DFT results

1. K2NaAlF6 [Fm-3m], +2% biaxial strain in the (111) plane, other dimensions held: HSE03 theoretical minimum direct band gap 8.809 eV
2. rutile stannic oxide [P42/mnm, #136], (110) in-plane biaxial strain of +1.5%, no out-of-plane cell relaxation: DFT (LDA) directional harmonic mean hole mass ⟨1/mh*⟩⁻¹ 1.415 m0, strain-induced change in total energy 8.997 meV atom⁻¹, average in-plane stress (tensile positive) 7.573 GPa
3. tetragonal BaSrTi2O6 (BST50) [P4mm, #99]: DFT-PBEsol theoretical minimum direct band gap 2.366 eV [measured: BaSrTi2O6 (alloy, Pm-3m): smallest direct gap 3.96 eV (film, optical transmittance)]
4. NbWS2Se2, two-dimensional (2D) nanosheet, under an in-plane biaxial strain of +1.5%: DFT-PBE density of states within about 0.2 eV of the Fermi energy 0.549 states/eV per atom
5. orthorhombic AlB5N6 [Amm2, #38]: GFN1-xTB (tight binding) (remark: doubtful: it relaxed to a cell whose proportions differ from the given one's by over 8%) theoretical minimum direct band gap 1.790 eV
6. ZrPN3 [Amm2]: GW (G0W0 from PBEsol) theoretical minimum direct band gap 1.708 eV
7. SrHfZn2 [P4/mmm], +1% uniaxial strain along [001]: DFT-PBEsol density of states within about 0.2 eV of the Fermi energy 0.601 states/eV per atom, strain-induced change in total energy 0.091 meV atom⁻¹, uniaxial stress σ (positive in tension) 0.322 GPa
8. wolframite-type ScTaO4 [P2/c]: MACE-MPA-0+D3(BJ) (machine-learned potential) cell volume per atom 11.8 Å^3/atom
9. rhombohedral Ir3VO6 [R3, #146]: DFT-PBE maximum local spin moment 1.869 Bohr magnetons
10. rhombohedral ordered Sn0.7Si0.3 [R3m, #160]: SevenNet-l3i5 (machine-learned potential) modulus of rigidity (Hill average) 16.37 GPa, Young's modulus (Voigt–Reuss–Hill average) 43.45 GPa, C11 64.88 GPa, C12 29.76 GPa, C13 28.45 GPa, C33 74.18 GPa
11. trigonal AgAlS2 (silver aluminium sulfide) [P3m1, #156], -1% axial strain in the [1-100] direction: PBE+D3(BJ) directional harmonic mean hole mass ⟨1/mh*⟩⁻¹ 0.727 m0, strain-induced change in total energy 0.659 meV atom⁻¹, uniaxial stress σ (positive in tension) -1.177 GPa
12. rhombohedral CdZnSeTe [R3m, #160]: MACE-MPA-0 (machine-learned potential) cell volume per atom 30.0 Å^3/atom
13. B19 TiPt [Pmma]: DFT (LDA) (remark: doubtful: it includes the strain energy of another functional's geometry) formation enthalpy -0.97 eV per atom
14. monoclinic Zr4VCr2N7 [C2/m, #12], at the lattice parameters of Nb4VCr2N7: DFT-PBEsol mean nearest-neighbour distance 2.075 angstrom, mean distance between the zirconium site and the 6 closest atoms 2.158 angstrom
15. 15R-zinc sulphide: DFT-PBE cell volume per atom 20.2 Å^3/atom [measured: volume 19.85 Å³/atom (15-layer polytype, diffraction)]
16. trigonal InGaNSb [P3m1, #156]: optB86b-vdW density of states within about 0.2 eV of the Fermi energy 0.258 states/eV per atom
17. beta-yttrium pyrosilicate [C2/m, #12]: DFT-PBE cell volume per atom 13.3 Å^3/atom [measured: volume 12.92 Å³/atom (280 K, diffraction)]
18. NaSn2As2 [R-3m], +0.75% biaxial strain in the (0001) plane: DFT (r2SCAN) cell volume per atom 26.2 Å^3/atom [measured: unstrained NaSn2As2 (R-3m): volume 25.55 Å³/atom (diffraction)]
19. Ni6PSn2 [P-62m]: MACE-MPA-0 (machine-learned potential) modulus of rigidity (Hill average) 25.91 GPa, Young's modulus (Voigt–Reuss–Hill average) 73.18 GPa, C11 188.6 GPa, C12 144.7 GPa, C13 121.3 GPa, C33 139.7 GPa
20. tetragonal Zr4HfC2N3 [I4/mmm, #139]: DFT-PBEsol cell volume per atom 12.1 Å^3/atom
21. orthorhombic CdSn3S3Te [Pmm2, #25]: AM05 (remark: doubtful) density of states within about 0.2 eV of the Fermi energy 0.103 states/eV per atom
22. HfZrTi2Nb2N6 [P3m1], -2.4% biaxial strain in the (0001) plane: DFT-PBEsol strain along the (0001) plane normal 2.195 %
23. hexagonal AgRu3Si2 [P6/mmm, #191]: DFT-PBEsol DOS spin polarization near EF -17.39 %, maximum local spin moment 0.595 Bohr magnetons
24. hexagonal MnP2O7 [P63/m, #176], ferromagnetic: DFT-PBEsol lattice parameter along the a axis 4.811 angstrom, c-axis length 12.29 angstrom, density 3.086 g/cm3, mean nearest-neighbour distance 1.567 angstrom
25. tetragonal SiTa [I-4m2, #119]: PET-OMAD-S (machine-learned potential) cell volume per atom 16.4 Å^3/atom
26. cubic Zn2PtGa [F-43m, #216]: WC density of states within about 0.2 eV of the Fermi energy 0.312 states/eV per atom, mean magnitude of the group velocity on the Fermi surface 8.481 10⁵ m/s
27. hexagonal MoP (molybdenum phosphide) [P-6m2, #187], (10-10) in-plane biaxial strain of +2%, no out-of-plane cell relaxation: DFT (r2SCAN) (remark: without LO-TO splitting) maximum zone-center phonon frequency (no LO-TO splitting) 384 cm^-1 [measured: unstrained MoP (P-6m2): highest zone-centre phonon 409 cm⁻¹ (single crystal, Raman at room temperature)]
28. tetragonal Sr2NbSnO6 [P4/mmm, #123]: DFT-PBEsol lattice parameter along the a axis 4.052 angstrom, c-axis length 8.150 angstrom, density 5.992 g/cm3, mean nearest-neighbour distance 2.186 angstrom
29. monoclinic SbAs (antimony arsenide) [C2, #5]: DFT-PBEsol density 6.292 g/cm3, mean nearest-neighbour distance 2.650 angstrom, lattice parameter along the a axis 8.649 angstrom, b-axis length 8.132 angstrom, c-axis length 5.928 angstrom, β (conventional cell) 95.07 degrees [measured: SbAs (hexagonal, R-3m): density 6 g/cm³ (298 K)]
30. orthorhombic HfNb3O8 [Immm, #71], P = 12 GPa: DFT (r2SCAN) density of states within about 0.4 eV of the Fermi energy 0.407 states/eV per atom
31. rhombohedral CsPbCl3 (cesium lead trichloride) [R3m, #160]: DFT (r2SCAN) theoretical minimum direct band gap 2.331 eV
32. cubic Hf4Co7Ge6 [Im-3m, #229], P = 5 GPa: DFT-PBE (remark: doubtful: the average over energy may be far from the value at the Fermi level itself, and can even change the other way) density of states within about 0.4 eV of the Fermi energy 0.426 states/eV per atom